According to HSE06, AuTlCl4 (space group C2/m) (on the lattice of AuTlBr4) has a theoretical lowest direct bandgap of 2.679 eV. At the LAK level, In2B2Al3As7 (space group R3m, No. 160) shows a theoretical energy band gap of 0.00 eV. According to PET-OMat-S (machine-learned potential), Mg6S5Se (space group C222, No. 21) has a ΔEf of -1.39 eV/atom. According to rVV10, Al3P2As (space group C2/m, No. 12) (Immm-ordered) has a density of states within about 0.4 eV of the Fermi energy of 0.335 states/eV per atom. At the HSE06+D3 level, N (elemental nitrogen) (space group C222_1, No. 20) (remark: doubtful: two programs disagree under rev-vdW-DF2) shows a cell parameter a of 4.142 Å and a c-axis length of 6.565 Å. At the HSE06 level, RhMnP (space group P-62m, No. 189) shows a density of states within about 0.2 eV of the Fermi energy of 0.357 states/eV per atom, a spin polarization around the Fermi energy of -33.38 % and a maximum site-projected spin moment of 4.204 μ_B. At the PBEsol level, ZnNiAs (space group P4/nmm, No. 129) shows a V/N of 14.1 Å³ per atom. According to PBEsol, PuB2C (space group R-3m, No. 166) ((10-10) in-plane biaxial strain of +4.5%) (remark: doubtful) has an E(ε) − E(0) of 47.60 meV atom⁻¹. According to SevenNet-l3i5+D3(BJ) (machine-learned potential), CO2 (carbon dioxide) (space group P4_2/mnm, No. 136) has a V/N of 14.3 Å³ per atom. As measured, CO2 (Pa-3) has a volume of 14.82 Å³/atom (150 K, diffraction). At the PBEsol+D3(BJ) level, Mg2C (space group Fm-3m) (+1% uniaxial strain along [111]) shows an E(ε) − E(0) of 0.595 meV atom⁻¹ and a uniaxial normal stress (compression negative) of 1.540 GPa. According to HSE06, ordered Hf0.25Zr0.25Ti0.5O2 (space group P-42m, No. 111) has a V/N of 10.4 Å³ per atom. According to TPSS, VNbB6 (space group Cm, No. 8) has a density of states within about 0.2 eV of the Fermi energy of 0.145 states/eV per atom. According to MACE-MPA-0 (machine-learned potential), Ta2HfS2Se4 (space group P3m1, No. 156) (remark: doubtful: it includes the strain energy of another functional's geometry) has a ΔEf of -1.00 eV/atom. According to r2SCAN, Cd2Mg2CsAs3 (space group P-4m2, No. 115) has a single-crystal elastic constant C13 of 13.85 GPa, a single-crystal elastic constant C33 of 42.43 GPa, a single-crystal elastic constant C44 of 12.25 GPa, a Poisson's ratio (Voigt–Reuss–Hill average) of 0.245, a polycrystalline P-wave velocity of 3.406 km/s and a transverse acoustic velocity vT in polycrystalline form of 1.980 km/s. According to r2SCAN, IrCaSr2S6 (space group P2_1/c, No. 14) has a mass per unit volume of 4.397 g/cm^3, an average distance from each atom to its closest neighbor of 2.489 Å, a cell parameter a of 5.704 Å, a b-axis length of 7.669 Å, a c-axis length of 11.47 Å and a conventional unit-cell parameter β of 115.5 °. At the HISS level, C7H9NO2S (space group P1, No. 1) shows a theoretical lowest direct bandgap of 5.508 eV. At the r²SCAN+D4 level, CGa4Br6O (space group R3m, No. 160) (at 1 GPa) shows a V/N of 27.2 Å³ per atom. According to r2SCAN, MnP-type vanadium(II) sulfide ((010) in-plane biaxial strain of -2.4%) has a longest center-to-vertex distance in the S coordination polyhedron of 2.462 Å and an out-of-plane strain ε⊥ for the (010) orientation of 2.311 %. At the HSE06 level, ordered LiGaS1.5Te0.5 (space group C2, No. 5) shows a theoretical lowest direct bandgap of 3.531 eV. According to PBEsol, CsCl-type yttrium monoarsenide (space group Pm-3m, No. 221) has a density of states within about 0.2 eV of the Fermi energy of 0.590 states/eV per atom and a ⟨vF⟩ of 3.690 10⁵ m/s. According to vdW-DF3-opt2, Ba4TeSI2 (space group P2/m) has a density of states within about 0.4 eV of the Fermi energy of 0.496 states/eV per atom. At the WC level, Ni2CaSb2 (space group P4/nmm, No. 129) (remark: doubtful: it includes the strain energy of another functional's geometry) shows a ΔEf of -0.54 eV/atom. According to rev-vdW-DF2, GeH3Cl (monochlorogermane) (space group Cmc2_1, No. 36) (at 3 GPa) has a V/N of 13.1 Å³ per atom. At the LDA level, ordered MoS0.5Te1.5 (space group P3m1, No. 156) ((0001) in-plane biaxial strain of +1%) shows a V/N of 22.6 Å³ per atom. At the r2SCAN level, Cd2Ni2NbTi (space group P-3m1, No. 164) shows a V/N of 15.4 Å³ per atom. According to LDA, ZrB (zirconium monoboride) (space group Pnma, No. 62) has a density of states within about 0.2 eV of the Fermi energy of 0.659 states/eV per atom. According to r2SCAN, Cs2TlBr3 (space group Immm) has a V/N of 44.7 Å³ per atom. According to r²SCAN+D3(BJ), C4H9Cl2F3O3PSeSb (space group P21/c) (on the lattice of C4H9Cl2F3O3PSSb) has an average distance from each atom to its closest neighbor of 1.413 Å and a ⟨dNN⟩ (Se site, 3-fold coordination) of 1.626 Å. At the LDA level, PtFeTaTi (space group F-43m, No. 216) shows a V/N of 14.5 Å³ per atom. According to PET-OMat-S (machine-learned potential), ZrAl3-type InPd3 (space group I4/mmm, No. 139) ((001) in-plane biaxial strain of -0.5%) has a V/N of 16.4 Å³ per atom. According to r2SCAN, ZnSn2S2Se (space group Cmc2_1, No. 36) has a theoretical lowest direct bandgap of 1.613 eV. According to SCAN, RuNiSrGe2 (space group I-4m2, No. 119) has a density of states within about 0.2 eV of the Fermi energy of 0.321 states/eV per atom.